Compound	Symmetry	Case	experimental value	Method	Remark	Result
D022 niobium trialuminide	-	-	-	DFT-LDA	-	V/N 15 Å³/atom
TiIrO₄	Pmmm, No. 47	-1% strain applied along the [010] axis	-	DFT (PBE)	-	longest O–neighbour distance in the first coordination sphere 2.015 Å; average lateral strain 0.161 %
Cu₃TaAs₂I₂	Cmm2, No. 35	-	-	r2SCAN meta-GGA	-	E_f -0.2 eV atom⁻¹
copper gallium sulfide (CuGaS₂)	P3m1, No. 156	biaxial ε∥ = -3%, (0001) plane	-	DFT (PBE)	-	density of states within about 0.2 eV of the Fermi energy 0.107 states/eV per atom; ⟨σ∥⟩ (tension positive) -4.364 GPa
Na₂FBr	Pmmn, No. 59	biaxial ε∥ = -2.4%, (100) plane	-	CHGNet 0.3.0 (machine-learned potential)	-	energy relative to the unstrained structure 4.345 meV/atom; ⟨σ∥⟩ (tension positive) -1.328 GPa
wurtzite InP	P63mc	+2% uniaxial strain along [0001], other dimensions held	unstrained InP (cubic, F-43m): static permittivity 12.5 (298 K)	r2SCAN meta-GGA	doubtful	static εr 13
WMoS4	P-6m2	-	-	PBE+D3(BJ)	-	me* 0.55 m0
HfO2	Pbca	-	volume 11.04 Å³/atom (diffraction)	r2SCAN meta-GGA	-	V/N 13 Å³/atom
SbTe	P6₃/mmc, No. 194	initial structure: wurtzite	-	LDA (VWN)	doubtful: it includes the strain energy of another functional's geometry	relative total energy (P3̄m1 phase taken as zero) 344.2 meV/atom
AuMnSb	P4/nmm, No. 129	-	-	MACE-MPA-0 (machine-learned potential)	-	frequency of the lowest Γ-point optical mode (negative values denote imaginary frequencies) 31.78 cm^-1
K₂PdC₂	P3̄m1, No. 164	-1.2% strain applied along the [0001] axis	unstrained K2PdC2 (P-3m1): highest zone-centre phonon 1850 cm⁻¹ (powder, Raman)	PET-MAD-S 1.6 (machine-learned potential)	without LO-TO splitting	maximum zone-center phonon frequency (no LO-TO splitting) 1856 cm^-1
ordered In₀.₇₅Ga₀.₂₅Se	P3m1, No. 156	+2.4% strain applied along the [11̄00] axis	-	PET-OMat-S+D3(BJ) (machine-learned potential)	-	V/N 29 Å³/atom